Calculations on ordered K₀.₅Na₀.₅OH (No. 140) with the RPA on the volume (on PBEsol's orbitals) yield a RPA atomic volume of 11.93 Å³ per atom.
With the RPA on the volume (on r²SCAN's orbitals), we obtain for ThBN (No. 63) a RPA atomic volume of 13.36 Å³ per atom.
In the lab, Li2SO4·H2O (P21) shows a volume of 10.33 Å³/atom (diffraction). With the RPA on the volume (on r²SCAN's orbitals), we obtain for Li₂SO₄·H₂O (No. 4) a RPA atomic volume of 10.16 Å³ per atom.
Calculations on magnesium metaborate (No. 60) with the RPA on the volume (on r²SCAN's orbitals) yield a RPA atomic volume of 9.68 Å³ per atom.
Calculations on Na₄SnO₃ (No. 9) with the RPA on the volume (on PBEsol's orbitals) yield a RPA atomic volume of 16.71 Å³ per atom.
Calculations on Th3B2N3 (Cmmm) with the RPA on the volume (on r²SCAN's orbitals) yield a RPA atomic volume of 14.39 Å³ per atom.
With the RPA on the volume (on r²SCAN's orbitals), we obtain for Ga₂SnTe (No. 122) a RPA atomic volume of 29.54 Å³ per atom.
Calculations on Suzuki-type Li6MgBr8 (Fm-3m) with the RPA on the volume (on r²SCAN's orbitals) yield a RPA atomic volume of 21.12 Å³ per atom.
Calculations on SrAg₃Sb₂ (No. 164) with the RPA on the volume (on r²SCAN's orbitals) yield a RPA atomic volume of 24.25 Å³ per atom.
With the RPA on the volume (on r²SCAN's orbitals), we obtain for Mg₂Al₂Te₂S₃ (No. 164) a RPA atomic volume of 24.17 Å³ per atom.
Experimentally, Na3BS3 (C2/c) has a volume of 20.90 Å³/atom (diffraction). With the RPA on the volume (on PBEsol's orbitals), we obtain for sodium orthothioborate (No. 15) a RPA atomic volume of 20.40 Å³ per atom.
With the RPA on the volume (on r²SCAN's orbitals), we obtain for Na3PtO4 (P2/c) a RPA atomic volume of 11.72 Å³ per atom.